DFT results

Task: estimate the r2SCAN result for PbMoF6 in P-1.
Answer: bulk modulus 51 GPa

Q: What does r2SCAN+U give for YMo16O44 in P1?
A: The volume is 15.6 Å³/atom.

Q: What does r2SCAN give for FeH in Fm-3m?
A: The bulk modulus is 166 GPa.
When FeH (Fm-3m) is measured, the bulk modulus is 99 GPa (γ, 300 K, third-order Birch-Murnaghan fit to 12-54 GPa decompression data, extrapolated to zero pressure, XRD compression).

Q: What does r2SCAN+rVV10 give for Ag2SiS3 in P21/c?
A: The bulk modulus is 47 GPa.

Task: estimate the HSE06 result for Ge2Te3 in C2/m.
Answer: computed band gap 1.17 eV

Q: What does r2SCAN give for PrMn4Al8 in I4/mmm?
A: The formation energy is -0.35 eV/atom.

Q: What does the RPA on formation and cohesion (on r2SCAN's orbitals) give for BaPt2Sn2 in P21/m (remark: from white Sn)?
A: The formation energy by the RPA is -0.88 eV per atom.

Q: What does derived from G₀W₀@HSE06 give for BaPtF6 in R-3?
A: The widening of HSE06's gap by G0W0 is 2.50 eV.

Task: estimate the r2SCAN result for ScFe8Ga4 in I4/mmm.
Answer: formation energy -0.14 eV/atom

Q: What does r2SCAN+rVV10 give for the (1 0 0) face of K2CuAs in Cmcm?
A: The surface energy is 0.36 J/m2.

Task: estimate the derived from the RPA on formation and cohesion (on r2SCAN's orbitals) result for ZrSnF6 in P2/c.
Answer: formation energy per F atom by the RPA -4.39 eV

Q: What does r2SCAN give for Sc(CH3PO3)F·H2O in P212121?
A: The formation energy is -1.81 eV/atom.

Q: What does r2SCAN give for TiFeNi14 in P4/mmm?
A: The largest atomic moment is 3.22 μB, the magnetisation is 0.76 T, the size of the spin polarisation at Fermi level is 73.5 % and the lead of parallel spins over the best other order is 34 meV per magnetic atom.

Q: What does r2SCAN give for NbBO4 in I41/amd?
A: The shear modulus is 158 GPa and the Young's modulus is 399 GPa.

Task: estimate the AFQMC on cohesion (against r2SCAN) result for BeSeO4 in I-4.
Answer: correction by AFQMC to the cohesive energy -0.03 eV per atom

Task: estimate the r2SCAN result for NiRh4Si2 in R-3m.
Answer: formation energy -0.62 eV/atom

Q: What does r2SCAN give for AcIr2 in Fd-3m?
A: The volume is 20.1 Å³/atom.

Task: estimate the r2SCAN result for the (211) surface of Pt2HfSi in Pnma.
Answer: surface energy 1.84 J/m2

Task: estimate the G₀W₀@r2SCAN (with r2SCAN's spin-orbit coupling added) result for Sr6HfO8 in Fm-3m.
Answer: computed least direct gap by G0W0 with spin-orbit coupling 5.83 eV and computed excess of the least direct gap over the band gap by G0W0 with spin-orbit coupling 0.00 eV

Task: estimate the r2SCAN result for NaAlTiO4 in Pmc21.
Answer: density 3.96 g/cm³, energy above competing phases 23 meV/atom and cohesive energy 5.99 eV/atom

Q: What does r2SCAN give for the (10-14) surface of NaScSe2 in R-3m?
A: The surface energy is 0.40 J/m2.

Task: estimate the r2SCAN result for Sc5GeS5 in C2/m.
Answer: density 3.48 g/cm³, energy above competing phases 6 meV/atom, cohesive energy 5.50 eV/atom and states at Fermi level 0.21 per eV per atom

Q: What does r2SCAN+rVV10 give for chalcopyrite CuGaTe2 in I-42d?
A: The computed band gap is 0.79 eV.
In the lab, CuGaTe2 (I-42d) shows a band gap of 1.23 eV (chalcopyrite).

Q: What does r2SCAN give for B1 ScN?
A: The volume is 11.4 Å³/atom.
In experiments on ScN (Fm-3m), the volume is 10.94 Å³/atom (diffraction).